First-principles data

Calculations on CoRu₃ (space group P6̄m2) with r2SCAN yield an average linear thermal expansion coefficient at 300 K of 8.5 ppm/K, a linear thermal expansivity α averaged over the range 300–1000 K of 9.1 ppm/K, a direction-averaged linear thermal expansivity at 300 K from a full quasi-harmonic calculation of 9.0 ppm/K, an electronic thermal expansion coefficient α_el of 0.1 ppm/K, a Grüneisen parameter γ at 300 K of 2.39 and a thermal pressure coefficient γ_V at 300 K of 7.3 MPa/K.
With r2SCAN, we obtain for GdGaO3 (space group Pnma) an average linear thermal expansion coefficient at 300 K of 8.2 ppm/K, a linear thermal expansivity α averaged over the range 300–1000 K of 9.5 ppm/K, a direction-averaged linear thermal expansivity at 300 K from a full quasi-harmonic calculation of 8.5 ppm/K, a Grüneisen parameter γ at 300 K of 1.60, a thermal pressure coefficient γ_V at 300 K of 4.7 MPa/K and a zero-point volume expansion of 0.72 % of volume.
Calculations on Hf6Pd7Al16 (space group Fm-3m) with r2SCAN yield an average linear thermal expansion coefficient at 300 K of 9.6 ppm/K, a linear thermal expansivity α averaged over the range 300–1000 K of 10.3 ppm/K, a direction-averaged linear thermal expansivity at 300 K from a full quasi-harmonic calculation of 10.1 ppm/K, a Grüneisen parameter γ at 300 K of 1.73, a thermal pressure coefficient γ_V at 300 K of 4.0 MPa/K and a zero-point volume expansion of 0.48 % of volume.
Calculations on orthorhombic PdSi with r2SCAN yield an average linear thermal expansion coefficient at 300 K of 10.0 ppm/K, a direction-averaged linear thermal expansivity at 300 K from a full quasi-harmonic calculation of 10.6 ppm/K, a Grüneisen parameter γ at 300 K of 1.84, a thermal pressure coefficient γ_V at 300 K of 4.7 MPa/K, a zero-point volume expansion of 0.49 % of volume and a V(300 K) of 14.92 Å^3/atom. Experiment gives it a linear thermal expansion coefficient of 16 10⁻⁶/K and a volume of 14.51 Å³/atom (diffraction).
With r2SCAN, we obtain for Sc₂Al (space group P6₃/mmc) an average linear thermal expansion coefficient at 300 K of 10.7 ppm/K, a linear thermal expansivity α averaged over the range 300–1000 K of 11.3 ppm/K, a direction-averaged linear thermal expansivity at 300 K from a full quasi-harmonic calculation of 11.1 ppm/K, a Grüneisen parameter γ at 300 K of 1.25, a thermal pressure coefficient γ_V at 300 K of 2.3 MPa/K and a zero-point volume expansion of 0.48 % of volume.
With r2SCAN, we obtain for NbNiGe (space group Pnma) an average linear thermal expansion coefficient at 300 K of 8.7 ppm/K, a linear thermal expansivity α averaged over the range 300–1000 K of 9.3 ppm/K, a direction-averaged linear thermal expansivity at 300 K from a full quasi-harmonic calculation of 9.1 ppm/K, an electronic thermal expansion coefficient α_el of 0.1 ppm/K, a Grüneisen parameter γ at 300 K of 1.89 and a thermal pressure coefficient γ_V at 300 K of 5.2 MPa/K.
With r2SCAN, we obtain for α-Si₃N₄ (space group P31c) an average linear thermal expansion coefficient at 300 K of 1.2 ppm/K, a linear thermal expansivity α averaged over the range 300–1000 K of 2.7 ppm/K, a direction-averaged linear thermal expansivity at 300 K from a full quasi-harmonic calculation of 1.2 ppm/K, a Grüneisen parameter γ at 300 K of 0.40, a thermal pressure coefficient γ_V at 300 K of 0.84 MPa/K and a zero-point volume expansion of 0.70 % of volume. As measured, it has a linear thermal expansion coefficient of 3 10⁻⁶/K (α, mean). As measured, Si3N4 (phase not stated) has a Grüneisen parameter of 0.6.
With r2SCAN, we obtain for C12A7 electride (Ca₆Al₇O₁₆) an average linear thermal expansion coefficient at 300 K of 5.4 ppm/K, a linear thermal expansivity α averaged over the range 300–1000 K of 6.9 ppm/K, a direction-averaged linear thermal expansivity at 300 K from a full quasi-harmonic calculation of 5.5 ppm/K, a Grüneisen parameter γ at 300 K of 0.82, a thermal pressure coefficient γ_V at 300 K of 1.7 MPa/K and a zero-point volume expansion of 0.75 % of volume.
Calculations on AlTaO4 (space group Pbcn) with r2SCAN yield an average linear thermal expansion coefficient at 300 K of 4.5 ppm/K, a linear thermal expansivity α averaged over the range 300–1000 K of 6.0 ppm/K, a direction-averaged linear thermal expansivity at 300 K from a full quasi-harmonic calculation of 4.6 ppm/K, a Grüneisen parameter γ at 300 K of 1.21, a thermal pressure coefficient γ_V at 300 K of 3.5 MPa/K and a zero-point volume expansion of 0.69 % of volume.
With r2SCAN, we obtain for Gd3Al5O12 (space group Ia-3d) an average linear thermal expansion coefficient at 300 K of 6.5 ppm/K, a linear thermal expansivity α averaged over the range 300–1000 K of 8.0 ppm/K, a direction-averaged linear thermal expansivity at 300 K from a full quasi-harmonic calculation of 6.6 ppm/K, a Grüneisen parameter γ at 300 K of 1.33, a thermal pressure coefficient γ_V at 300 K of 3.5 MPa/K and a zero-point volume expansion of 0.75 % of volume.
With r2SCAN, we obtain for BiCuO₃ (space group Pnma) an average linear thermal expansion coefficient at 300 K of 6.4 ppm/K, a linear thermal expansivity α averaged over the range 300–1000 K of 7.8 ppm/K, a direction-averaged linear thermal expansivity at 300 K from a full quasi-harmonic calculation of 6.6 ppm/K, a Grüneisen parameter γ at 300 K of 0.36, a thermal pressure coefficient γ_V at 300 K of 0.80 MPa/K and a zero-point volume expansion of 0.67 % of volume.
Calculations on Fe₃Co₃Si₂ (space group R3m) with r2SCAN yield an average linear thermal expansion coefficient at 300 K of 8.4 ppm/K, a linear thermal expansivity α averaged over the range 300–1000 K of 9.5 ppm/K, a direction-averaged linear thermal expansivity at 300 K from a full quasi-harmonic calculation of 8.8 ppm/K, an electronic thermal expansion coefficient α_el of 0.1 ppm/K, a Grüneisen parameter γ at 300 K of 1.76 and a thermal pressure coefficient γ_V at 300 K of 5.9 MPa/K.